{"formula": "Cs3As2Br9", "sg": "P-3m1", "xc": "r2SCAN+rVV10 shifted to the HSE06 gap", "refractive index at long wavelengths": 2.24, "electronic permittivity": 5.02, "refractive index at 589 nm": 2.48, "birefringence at long wavelengths": 0.011, "birefringence at 589 nm": 0.030, "onset of direct absorption at 1 per μm [eV]": 2.60}
{"formula": "C5H10N7NaO2", "sg": "P-1", "xc": "r2SCAN+rVV10 shifted to the HSE06 gap", "refractive index at long wavelengths": 1.64, "electronic permittivity": 2.69, "refractive index at 589 nm": 1.66, "birefringence at long wavelengths": 0.160, "birefringence at 589 nm": 0.170, "Abbe number": 46}
{"formula": "Rh2Zr2O7", "sg": "Fd-3m", "xc": "r2SCAN shifted to the HSE06 gap", "refractive index at long wavelengths": 2.47, "electronic permittivity": 6.08, "refractive index at 589 nm": 2.57, "Abbe number": 18, "onset of direct absorption at 1 per μm [eV]": 3.49, "calculated onset above band gap [eV]": 0.56}
{"formula": "Ca4BiSbO", "sg": "I4mm", "xc": "r2SCAN+rVV10 shifted to the HSE06 gap", "refractive index at long wavelengths": 2.83, "electronic permittivity": 8.02, "refractive index at 589 nm": 3.38, "birefringence at long wavelengths": 0.092, "birefringence at 589 nm": 0.205, "onset of direct absorption at 1 per μm [eV]": 1.80}
{"formula": "LiGaO2", "sg": "Pna21", "xc": "r2SCAN shifted to the HSE06 gap", "refractive index at long wavelengths": 1.72, "electronic permittivity": 2.96, "refractive index at 589 nm": 1.74, "birefringence at long wavelengths": 0.011, "birefringence at 589 nm": 0.012, "Abbe number": 45, "measured": "refractive index = 1.7578 (single crystal, at 660 nm, middle principal value), electronic permittivity = 3.02 (along c, by spectroscopic ellipsometry)"}
{"formula": "KAgCo2Cl6", "sg": "C2/c", "xc": "r2SCAN+U+rVV10 shifted to the HSE06 gap", "refractive index at long wavelengths": 1.76, "electronic permittivity": 3.10, "refractive index at 589 nm": 1.80, "birefringence at long wavelengths": 0.047, "birefringence at 589 nm": 0.059, "Abbe number": 28}
{"formula": "RbLiZnCl4", "sg": "P21/m", "xc": "r2SCAN+rVV10 shifted to the HSE06 gap", "refractive index at long wavelengths": 1.67, "electronic permittivity": 2.80, "refractive index at 589 nm": 1.69, "birefringence at long wavelengths": 0.024, "birefringence at 589 nm": 0.025, "Abbe number": 48}
{"formula": "ordered Mg0.5Zn0.5Se", "sg": "P3m1", "xc": "r2SCAN+rVV10 shifted to the HSE06 gap", "refractive index at long wavelengths": 2.27, "electronic permittivity": 5.16, "refractive index at 589 nm": 2.39, "birefringence at long wavelengths": 0.006, "birefringence at 589 nm": 0.019, "Abbe number": 12}
{"formula": "perovskite NdMnO3", "xc": "r2SCAN+U shifted to the HSE06 gap", "refractive index at long wavelengths": 2.31, "electronic permittivity": 5.35, "refractive index at 589 nm": 2.52, "birefringence at long wavelengths": 0.125, "birefringence at 589 nm": 0.239, "onset of direct absorption at 1 per μm [eV]": 2.49}
{"formula": "Ca2CeCl8", "sg": "C2/m", "xc": "r2SCAN+rVV10 shifted to the HSE06 gap", "refractive index at long wavelengths": 1.86, "electronic permittivity": 3.47, "refractive index at 589 nm": 1.97, "birefringence at long wavelengths": 0.103, "birefringence at 589 nm": 0.133, "onset of direct absorption at 1 per μm [eV]": 2.44}
{"formula": "RbLiBaF4", "sg": "Cmcm", "xc": "r2SCAN shifted to the HSE06 gap", "refractive index at long wavelengths": 1.50, "electronic permittivity": 2.26, "refractive index at 589 nm": 1.51, "birefringence at long wavelengths": 0.010, "birefringence at 589 nm": 0.011, "Abbe number": 95}
{"formula": "Ni2PdTiO6", "sg": "R3", "xc": "r2SCAN+U shifted to the HSE06 gap", "refractive index at long wavelengths": 2.72, "electronic permittivity": 7.42, "refractive index at 589 nm": 3.13, "birefringence at long wavelengths": 0.010, "birefringence at 589 nm": 0.088, "onset of direct absorption at 1 per μm [eV]": 2.30}
{"formula": "Cs3TlZn2Br8", "sg": "P-3m1", "xc": "r2SCAN+rVV10 shifted to the HSE06 gap", "refractive index at long wavelengths": 1.81, "electronic permittivity": 3.26, "refractive index at 589 nm": 1.86, "birefringence at long wavelengths": 0.060, "birefringence at 589 nm": 0.066, "Abbe number": 23}
{"formula": "YInSe2", "sg": "R-3m", "xc": "r2SCAN+rVV10 shifted to the HSE06 gap", "refractive index at long wavelengths": 2.91, "electronic permittivity": 8.48, "refractive index at 589 nm": 3.37, "birefringence at long wavelengths": 0.186, "birefringence at 589 nm": 0.366, "onset of direct absorption at 1 per μm [eV]": 2.19}
{"formula": "Sr3W2O9", "sg": "C2/c", "xc": "r2SCAN shifted to the HSE06 gap", "refractive index at long wavelengths": 2.11, "electronic permittivity": 4.43, "refractive index at 589 nm": 2.16, "birefringence at long wavelengths": 0.104, "birefringence at 589 nm": 0.113, "Abbe number": 27}
{"formula": "usovite (Ba2CaMgAl2F14)", "xc": "r2SCAN shifted to the HSE06 gap", "refractive index at long wavelengths": 1.47, "electronic permittivity": 2.15, "refractive index at 589 nm": 1.47, "birefringence at long wavelengths": 0.003, "birefringence at 589 nm": 0.003, "Abbe number": 110, "measured": "refractive index = 1.441 (usovite, at 589 nm, least principal value)"}